DFT results

| Compound | Space group | Case | experiment | Theory | Remark | Result |
|---|---|---|---|---|---|---|
| hexagonal InMg$_3$ | P6$_3$/mmc, No. 194 | lead atom occupying an indium lattice site, sublattice concentration 1/12 | - | r2SCAN | - | cell length a 6.290 Å; c-axis lattice parameter 5.206 Å; average nearest-neighbor distance at the 12-coordinate dopant site 3.192 Å; volume change per atom 0.507 % |
| CsZn2BO3Cl2 | R32 | N substituting for O, 1 in 12 | - | r2SCAN | - | cell length a 4.993 Å; c-axis lattice parameter 28.76 Å; mean separation between the doped site and its nearest neighbour (NN) 1.453 Å; volume change per atom -0.699 % |
| La2Cu2O5 | Pbam | Zn substituting for Cu, 1 in 8 | - | r2SCAN | - | cell length a 5.470 Å; b lattice parameter 10.50 Å; c-axis lattice parameter 3.900 Å; volume change per atom 0.682 % |
| tetragonal Ti$_4$N$_3$ | I4/mmm, No. 139 | carbon atom occupying a nitrogen lattice site (site 2 of 2), 16.7% C-doped | - | r2SCAN | - | cell length a 4.222 Å; c-axis lattice parameter 8.545 Å; average nearest-neighbor distance at the 6-coordinate dopant site 2.119 Å; volume change per atom 1.195 % |
| tetragonal Al$_2$In$_2$PAs$_3$ | P-4m2, No. 115 | germanium atom occupying a phosphorus lattice site, sublattice concentration 1/4 | - | r2SCAN | - | cell length a 4.116 Å; c-axis lattice parameter 11.84 Å; average nearest-neighbor distance at the 4-coordinate dopant site 2.599 Å; volume change per atom 0.734 % |
| monoclinic ordered In$_{0.375}$Al$_{0.625}$N | Cm, No. 8 | scandium atom occupying an indium lattice site (site 3 of 3), sublattice concentration 1/9 | - | r2SCAN | - | cell length a 12.00 Å; b lattice parameter 3.245 Å; c-axis lattice parameter 11.38 Å; average nearest-neighbor distance at the 4-coordinate dopant site 2.056 Å; volume change per atom -0.342 % |
| orthorhombic SnInAg$_2$Ba | Imm2, No. 44 | - | - | r2SCAN | - | cell length a 4.733 Å; b lattice parameter 4.855 Å; c-axis lattice parameter 11.81 Å; crystallographic density D$_x$ 7.177 g/cc; mean nearest-neighbor separation 2.969 Å; shortest interatomic distance d$_{min}$ 2.784 Å |
| monoclinic Ga$_5$Rh$_6$Sc | C2/m, No. 12 | - | - | r2SCAN | - | cell length a 4.284 Å; b lattice parameter 12.83 Å; c-axis lattice parameter 6.082 Å |
| orthorhombic RhMnCuSe$_4$ | Imma, No. 74 | - | - | r2SCAN | not the ground state | cell length a 7.267 Å; b lattice parameter 7.407 Å; c-axis lattice parameter 10.30 Å |
| tetragonal La$_2$SrS$_2$F$_4$ | I4/mmm, No. 139 | tellurium atom occupying a sulfur lattice site, sublattice concentration 1/8 | - | HSE06 | - | cell length a 4.083 Å; c-axis lattice parameter 19.97 Å; average nearest-neighbor distance at the 9-coordinate dopant site 3.204 Å; volume change per atom 2.384 % |
| orthorhombic AuY$_2$ | Pnma, No. 62 | - | a = 7.115, b = 4.933, c = 8.908 Å (293 K, diffraction, on the paper's own axes) | r2SCAN | - | cell length a 7.150 Å; b lattice parameter 4.974 Å; c-axis lattice parameter 8.919 Å |
| wurtzite zinc(II) oxide | P6$_3$mc, No. 186 | calcium atom occupying a zinc lattice site, sublattice concentration 1/18 | - | r2SCAN | - | cell length a 3.268 Å; c-axis lattice parameter 5.252 Å; average nearest-neighbor distance at the 4-coordinate dopant site 2.199 Å; volume change per atom 2.169 % |
| cubic copper(II) oxide | Fm-3m, No. 225 | - | CuO (monoclinic, C2/c): density = 6.45 g/cm³ (293 K) | PBEsol | - | cell length a 4.178 Å; crystallographic density D$_x$ 7.246 g/cc; mean nearest-neighbor separation 2.089 Å; mean bond length at the Cu site for 6-fold coordination 2.089 Å |
| trigonal Nb$_2$SrBa$_3$O$_9$ | P-3m1, No. 164 | - | - | HSE06 | - | cell length a 5.929 Å; c-axis lattice parameter 7.703 Å |
| chalcopyrite cadmium germanium arsenide | I-42d, No. 122 | ruthenium atom occupying a germanium lattice site, 25% Ru-doped | - | HSE06 | - | cell length a 5.954 Å; c-axis lattice parameter 11.29 Å; average nearest-neighbor distance at the 4-coordinate dopant site 2.352 Å; volume change per atom -1.250 % |
| rhombohedral Pt$_3$Hf$_2$Mg$_2$ | R3m, No. 160 | - | - | r2SCAN | - | cell length a 4.517 Å; c-axis lattice parameter 21.98 Å |
| ZrNbNO3 | P21 | - | - | HSE06 | - | cell length a 5.061 Å; b lattice parameter 5.090 Å; c-axis lattice parameter 5.285 Å |
| tetragonal Al$_2$MgSe$_4$ | P-42m, No. 111 | sulfur atom occupying a selenium lattice site, sublattice concentration 1/16 | - | HSE06 | - | cell length a 5.442 Å; c-axis lattice parameter 5.942 Å; average nearest-neighbor distance at the 3-coordinate dopant site 2.345 Å; volume change per atom -0.892 % |
| Y6Se2S3 | C2/m | - | - | r2SCAN | - | cell length a 6.795 Å; b lattice parameter 3.925 Å; c-axis lattice parameter 19.61 Å |
| IrSn | P-3m1 | Ge substituting for Sn, 1 in 18 | - | r2SCAN | - | cell length a 3.963 Å; c-axis lattice parameter 5.642 Å; average nearest-neighbor distance at the 6-coordinate dopant site 2.522 Å; volume change per atom -1.186 % |
| GeCu2O4 | C2/c | F substituting for O, 1 in 16 | - | r2SCAN | - | cell length a 7.943 Å; b lattice parameter 7.934 Å; c-axis lattice parameter 6.211 Å; average nearest-neighbor distance at the 3-coordinate dopant site 2.108 Å; volume change per atom 1.127 % |
| trigonal ScYN$_2$ | P-3m1, No. 164 | carbon atom occupying a nitrogen lattice site (next to 6 Y), sublattice concentration 1/24 | - | r2SCAN | - | cell length a 3.329 Å; c-axis lattice parameter 16.34 Å; average nearest-neighbor distance at the 6-coordinate dopant site 2.432 Å; volume change per atom 0.483 % |
| trigonal Ga$_3$In$_3$As$_2$Sb$_4$ | P3m1, No. 156 | - | - | r2SCAN | - | cell length a 4.367 Å; c-axis lattice parameter 21.70 Å |
| magnesium metagermanate ilmenite | - | - | a = 4.936, c = 13.76 Å (ilmenite, high-pressure form) | r2SCAN | - | cell length a 4.943 Å; c-axis lattice parameter 13.75 Å |
| HfTi3Cu2 | P4mm | - | - | r2SCAN | - | cell length a 3.002 Å; c-axis lattice parameter 10.67 Å |
| Ca2Ta2O7 | Fd-3m | Bi substituting for Ca, 1 in 8 | - | r2SCAN | - | cell length a 10.46 Å; average nearest-neighbor distance at the 2-coordinate dopant site 2.278 Å; volume change per atom 0.682 % |
| AsP | - | zinc atom occupying an arsenic lattice site in a sheet, sublattice concentration 1/16 | - | r2SCAN | - | cell length a 3.437 Å; b lattice parameter 5.957 Å; thickness t measured between outermost atomic centres 2.038 Å; average nearest-neighbor distance at the 3-coordinate dopant site 2.320 Å; ΔA$_{atom}$/A$_{atom}$ 0.578 % |
| K3BAs2 | C2/c | - | density = 2.468 g/cm³ (monoclinic, calculated from X-ray cell) | HSE06 | - | cell length a 9.723 Å; b lattice parameter 9.127 Å; c-axis lattice parameter 9.136 Å; crystallographic density D$_x$ 2.437 g/cc; mean nearest-neighbor separation 2.523 Å; interaxial angle β in the conventional cell 110.9 degrees |
| rhombohedral SnNiSb | R-3m, No. 166 | bismuth atom occupying an antimony lattice site, sublattice concentration 1/8 | - | PBEsol | - | cell length a 4.474 Å; c-axis lattice parameter 21.39 Å; average nearest-neighbor distance at the 4-coordinate dopant site 2.785 Å; volume change per atom 0.865 % |
| triclinic Re$_2$SSe$_2$Te | P-1, No. 2 | - | - | HSE06+D3 | - | cell length a 6.591 Å; b lattice parameter 6.782 Å; c-axis lattice parameter 6.751 Å; crystallographic density D$_x$ 8.957 g/cc; mean nearest-neighbor separation 2.428 Å; average interlayer spacing 6.534 Å |
| orthorhombic Sc$_5$Sb$_4$Se | Immm, No. 71 | - | - | r2SCAN | - | cell length a 4.094 Å; b lattice parameter 5.814 Å; c-axis lattice parameter 20.55 Å; crystallographic density D$_x$ 5.370 g/cc; mean nearest-neighbor separation 2.882 Å; shortest interatomic distance d$_{min}$ 2.839 Å |
| SbS | P-3m1 | As substituting for Sb (site 2 of 3), 1 in 24 | - | rVV10 | - | cell length a 4.057 Å; c-axis lattice parameter 22.26 Å; average nearest-neighbor distance at the 6-coordinate dopant site 2.793 Å; volume change per atom 0.210 % |